{"formula": "Cl3 Zr1", "sg": "P-62m", "xc": "r2SCAN+D4", "crystallographic density D_x [g cm⁻³]": 3.01, "ΔE vs. competing phases [meV per atom]": 3, "lab value": "Cl3 Zr1 (hexagonal): density = 3 g/cm³"}
{"formula": "Al1 Mg2 Ru2", "sg": "I4/mmm", "xc": "PBEsol", "cell volume per atom [Å³/atom]": 15.6}
{"formula": "F6 Sn1 Zr1", "sg": "Fm-3m", "xc": "r²SCAN", "optical dielectric constant": 2.31, "frequency of the softest optical mode at the Brillouin-zone center [cm⁻¹]": -13, "top of the phonon spectrum at Γ with the LO–TO correction applied [cm⁻¹]": 605}
{"formula": "C1 Hf2 In3", "sg": "P-3m1", "xc": "r2SCAN+rVV10", "ΔH_f [eV per atom]": -0.53}
{"formula": "Bi2 Pd2 S1 Sr3", "sg": "R-3m", "xc": "r²SCAN", "magnetic moment [μB per atom]": 0.00}
{"formula": "BaSrPt2", "sg": "P-6m2", "xc": "r²SCAN", "cell volume per atom [Å³/atom]": 29.1}
{"formula": "Hg2 K1", "sg": "Imma", "xc": "linear response in PBEsol", "dimensionless e-ph coupling constant": 0.80}
{"formula": "O4 Sb1 Ta1", "sg": "P-1", "xc": "r²SCAN", "ΔH_f [eV per atom]": -2.38}
{"formula": "In2AsSeBr", "sg": "Pmn21", "xc": "HSE06", "ΔH_f [eV per atom]": -0.61}
{"formula": "Ag1 Al2 Sb1 Te2", "sg": "I-4m2", "xc": "r2SCAN+rVV10", "ΔH_f [eV per atom]": -0.32}
{"formula": "TiTe", "sg": "P4/nmm", "xc": "PBEsol", "logarithmic average phonon frequency ω_log [meV]": 14.1, "electron–phonon coupling constant times mean square phonon energy [meV²]": 118}
{"formula": "F3 Lu1 Na4 O2", "sg": "R-3m", "xc": "r²SCAN", "magnetic moment [μB per atom]": 0.00}
{"formula": "Ga1 Rb1 Si2 Te6", "sg": "P1", "xc": "HSE06", "calculated min. direct gap [eV]": 2.33}
{"formula": "H8 Mg3 Os1", "sg": "P-3m1", "xc": "r²SCAN", "ΔH_f [eV per atom]": -0.29}
{"formula": "Bi1 F3", "sg": "P6₃cm", "xc": "HSE06 with spin-orbit coupling", "fraction of the CBM spin texture along a single axis (HSE06) [%]": 100, "conduction-band-edge spin splitting calculated with HSE06 [meV]": 74, "HSE06+SOC band gap [eV]": 5.75, "HSE06 spin splitting at the valence band maximum [meV]": 1, "HSE06 Rashba coefficient α_R at the CBM [eV Å]": 0.19, "overall proportion of CBM spin polarization along one axis from HSE06 [%]": 50}
{"formula": "Li2 O4 Zn3", "sg": "Pmm2", "xc": "a calculation of effective masses (r2SCAN on HSE06's structure, without spin-orbit coupling)", "average hole effective mass (r2SCAN) [m0]": 2.12, "conduction-band density of states effective mass [m0]": 0.32, "smallest principal value of the conduction-band effective mass tensor [m0]": 0.31, "largest principal value of the conduction-band effective mass tensor [m0]": 0.34, "interband spacing to the next-higher band at the electron band edge [eV]": 3.61, "hole density-of-states effective mass [m0]": 3.32}
{"formula": "As2 Ba1 O8 Pb2", "sg": "R-3m", "xc": "r²SCAN", "conduction-band density of states effective mass [m0]": 2.37, "smallest principal value of the conduction-band effective mass tensor [m0]": 0.62, "largest principal value of the conduction-band effective mass tensor [m0]": 1.60, "interband spacing to the next-higher band at the electron band edge [eV]": 0.95, "hole density-of-states effective mass [m0]": 7.76, "effective hole mass m_h* along the direction of smallest mass [m0]": 2.30}
{"formula": "Au1 Ca2 N1", "sg": "Cmcm", "xc": "r²SCAN", "cell volume per atom [Å³/atom]": 19.7, "lab value": "volume = 19.89 Å³/atom (diffraction)"}
{"formula": "Al2 In2 Li5", "sg": "P-3m1", "xc": "r²SCAN", "cell volume per atom [Å³/atom]": 17.4}
{"formula": "Ga1 Li1 Mg2", "sg": "P6₃/mmc", "xc": "r²SCAN", "ΔH_f [eV per atom]": -0.17}
{"formula": "Pb1 Sr1 Tl5 Tm1", "sg": "Immm", "xc": "r²SCAN", "remark": "4f moments left out", "magnetic moment [μB per atom]": 0.00}
{"formula": "Cs8 F48 Sb1 Ta7", "sg": "R-3", "xc": "r²SCAN", "ΔH_f [eV per atom]": -3.44}
{"formula": "Br5 I2 La1 Ra2", "sg": "P2₁/m", "xc": "r2SCAN+rVV10", "ε_s": 9.5}
{"formula": "SiH2", "sg": "Cmcm", "xc": "HSE06", "calculated min. direct gap [eV]": 3.94}
{"formula": "Na4 O12 Os1 Ti3", "sg": "P2₁/c", "xc": "r²SCAN", "cell volume per atom [Å³/atom]": 10.9}
{"formula": "O7 P4 S1", "sg": "Pmc2₁", "case": "gap: G0W0", "xc": "the Bethe-Salpeter equation (on r2SCAN's bands)", "lowest singlet exciton binding energy from the Bethe–Salpeter equation [eV]": 1.213, "energy of the first bright exciton relative to the lowest singlet exciton [meV]": 71, "energy difference ΔE between the first non-dark singlet state and the lowest singlet state [meV]": 71, "total oscillator strength density of the lowest-lying bright exciton [per nm³]": 1.28, "oscillator strength f of the lowest-energy bright exciton, maximized over light polarization [per nm³]": 3.9, "exciton singlet–triplet splitting [meV]": 737.4}
{"formula": "P2 Rh2 Tm1", "sg": "P-3m1", "xc": "r²SCAN", "ΔH_f [eV per atom]": -1.22}
{"formula": "Br1 I1 Nb1 Se2", "sg": "Cm", "xc": "r2SCAN+rVV10", "crystallographic density D_x [g cm⁻³]": 5.40, "ΔE vs. competing phases [meV per atom]": 10, "energy of cohesion [eV per atom]": 3.80}
{"formula": "Cl1 F1 Mo1 O1", "sg": "Immm", "xc": "r2SCAN+rVV10, for the best-conducting or the mean polarisation", "photon energy for an interband contribution of 1 to the imaginary permittivity (light polarized along the best-conducting direction or polarization-averaged) [eV]": 0.61, "energy ħω_pl of the lowest plasma resonance (highest-conductivity or mean polarisation) [eV]": 2.45}
{"formula": "B2 H6 Sr1", "sg": "R3m", "xc": "r2SCAN+rVV10", "ΔH_f [eV per atom]": -0.43}
{"formula": "Ba2 Cl6 Sn1", "sg": "P-62m", "xc": "r2SCAN+rVV10", "ΔH_f [eV per atom]": -2.41}
{"formula": "ordered YOI₀.₅Br₀.₅", "sg": "R3m", "xc": "r2SCAN+rVV10", "ΔH_f [eV per atom]": -3.10}